Calculated properties

crystal; symmetry; system; theory; remark; result; measured
Cr1 Ni3; P6̄m2, hexagonal; (112̄0)-oriented surface, thickness t = 3.7 Å; DFT (PBEsol); -; "near-Fermi-level density of states (DOS, window half-width ≈ 0.2 eV) 1.637 states/eV per atom; spin polarization near EF -38.28 %; maximum local spin moment 0.715 μ_B"; -
NaCl-type TlBr; -; (110)-oriented surface, thickness t = 13.9 Å; HSE06@PBE; -; theoretical Eg^dir 3.077 eV; bulk TlBr (Pm-3m): smallest direct gap = 3.05 eV (optical)
Ge2 Si2 Ti1 Zr1; F222, orthorhombic; (110)-oriented surface, thickness t = 8.8 Å; DFT (PBE); -; surface energy per unit area 1.78 J m⁻²; -
ScIn2N3; Cmc21; (100) surface, 16.0 Å film; DFT-LDA; doubtful: it includes the strain energy of another functional's geometry; surface energy per unit area 1.57 J m⁻²; -
Hg1 N2 Ti1; P3m1, trigonal; (112̄0)-oriented surface, thickness t = 3.4 Å; DFT-LDA; -; conduction band minimum below the vacuum level 3.18 eV; -
Al2 N5 Sc2 Y1; C2/m, monoclinic; (100)-oriented surface, thickness t = 4.6 Å; DFT (PBE); -; "mean nearest-neighbour distance 1.915 Å; z_max − z_min of the slab's atomic positions 3.390 Å; separation of the closest pair of atoms 1.806 Å"; -
In5PAs4; I-4m2; -; DFT-LDA; doubtful: it includes the strain energy of another functional's geometry; enthalpy of formation -0.20 eV/atom; -
FeSi-type AuBe; -; (001)-oriented surface, thickness t = 7.0 Å; DFT-LDA; -; near-Fermi-level density of states (DOS, window half-width ≈ 0.2 eV) 0.311 states/eV per atom; -
Cu1 Zn1; R3̄m, rhombohedral; (112̄0)-oriented surface, thickness t = 6.6 Å; MACE-MPA-0 (machine-learned potential); -; surface energy per unit area 1.13 J m⁻²; -
diamond cubic Si; Fd-3m; Al substituting for Si, 1 in 54; DFT (PBE); -; "unit-cell parameter a 5.481 Å; average of the 4 shortest interatomic distances from the doping site 2.429 Å; volumetric strain based on volume per atom 0.497 %"; -
Ga2 Sr1; P6/mmm, hexagonal; calcium-for-strontium substitution (Ca_Sr), 1 in every 8 substituted; DFT (PBEsol); -; "unit-cell parameter a 4.298 Å; length of lattice vector c 4.696 Å; average of the 12 shortest interatomic distances from the doping site 3.393 Å; volumetric strain based on volume per atom -1.203 %"; -
As1 F1 Mo1; R3m, rhombohedral; two-dimensional crystal, 2 layers thick; PBE+D3(BJ); doubtful; conduction band minimum below the vacuum level 5.10 eV; -
Co2 Ni1 Ru1 Si8; P4/mmm, tetragonal; zinc-for-cobalt substitution (Zn_Co), 1 in every 4 substituted; DFT (PBEsol); -; "length of lattice vector c 5.459 Å; average of the 8 shortest interatomic distances from the doping site 2.480 Å; volumetric strain based on volume per atom 3.064 %"; -
Sb2 Se3; Pnma, orthorhombic; -; r2SCAN meta-GGA; doubtful: it includes the strain energy of another functional's geometry; enthalpy of formation -0.27 eV/atom; formation enthalpy = -30.5 kcal/mol (298 K, high-temperature calorimetry)
Mo3 Ta1; Fm3̄m, cubic; -; DFT (PBEsol); -; average volume per atom 15.8 Å³ per atom; -
Y2Sc2InN5; I4/mmm; C substituting for N (next to 1 In, 4 Sc and 1 Y), 4% C; DFT (PBEsol); doubtful: the moment doesn't fit the electron count, so bands are partly filled on this k-mesh; "total spin moment ms of the cell 0.557 μ_B; maximum local spin moment 0.094 μ_B"; -
Cu2 Ga1 In1 O4; P3̄m1, trigonal; -; DFT (PBEsol); -; "unit-cell parameter a 3.137 Å; length of lattice vector c 11.54 Å"; -
As1 P3 Sc4; Pm3̄m, cubic; -; HSEsol; -; theoretical bandgap energy 0.00 eV; -
beta-PtI₂; P2₁/c, monoclinic; -; DFT-LDA; -; theoretical Eg^dir 0.947 eV; -
C1 Re2 Si1 Y1; Cmcm, orthorhombic; -; DFT (PBEsol); -; near-Fermi-level density of states (DOS, window half-width ≈ 0.4 eV) 0.484 states/eV per atom; -
211 MAX phase Zr₂AlC; -; -; DFT (PBEsol); -; near-Fermi-level density of states (DOS, window half-width ≈ 0.4 eV) 0.402 states/eV per atom; -
Ag1 Mg1 Y1; P31m, trigonal; neutral vacant yttrium site (Va_Y), pure-element reservoirs, 27-atom supercell; rev-vdW-DF2; doubtful: it includes the strain energy of another functional's geometry; E_f 0.43 eV; -
Mo1 S4 W1; Cm, monoclinic; two-dimensional crystal, 1 ML; optB88-vdW; -; VBM depth below vacuum 6.09 eV; -
Ir1 Li2 O6 Re1; R3̄, rhombohedral; -; DFT (PBEsol); doubtful: it includes the strain energy of another functional's geometry; enthalpy of formation -1.56 eV/atom; -